Simulation summary

formula	space group	functional	remark	ω_max(Γ) [1/cm]	observed
AlNbC2	P-6m2	PBEsol	without LO-TO splitting	594	-
NbP	I41md	PBEsol	without LO-TO splitting	390	highest zone-centre phonon = 389.2 cm⁻¹ (non-centrosymmetric body-centred tetragonal (NbAs type), single crystal, 300 K, polarized micro-Raman)
rutile ZnF2	P42/mnm	PBEsol	without LO-TO splitting	508	highest zone-centre phonon = 522 cm⁻¹ (rutile, single crystal, B2g, Raman)
sulvanite-type Cu3TaTe4	-	PBEsol	without LO-TO splitting	225	-